Computed values

Formula; Space group; System; measured; Theory; Remark; Mean atomic volume [Å³ per atom]
cubic AlN; F-43m, cubic; +0.8% biaxial strain in the (110) plane; unstrained AlN (P63mc): volume = 10.43 Å³/atom (diffraction); MEAM (force field); -; 10
Ti3NbCo8; R3m, rhombohedral; -; -; PET-OMat-S (machine-learned potential); -; 12
WMo2; P-3m1, trigonal; -1.5% uniaxial strain along [0001]; -; PET-OMat-S (machine-learned potential); -; 16
TaInS2; P-6m2, hexagonal; -; -; GGA-PBEsol; -; 20
SiGe; R3m, rhombohedral; -; -; MACE-MPA-0 (machine-learned potential); -; 22
CoCuGeSi; Pmc21, orthorhombic; +2.4% uniaxial strain along [010]; -; AM05; -; 13
LaCeNiO4; I4mm, tetragonal; +3% biaxial strain in the (001) plane; -; PET-OMat-S (machine-learned potential); doubtful: it relaxed to a cell whose proportions differ from the given one's by over 8%; 14
ilmenite-type CaSnO3; -; +0.5% uniaxial strain along [0001]; unstrained CaSnO3 (R-3): volume = 13.29 Å³/atom (diffraction); rigid-ion Morse (force field); -; 13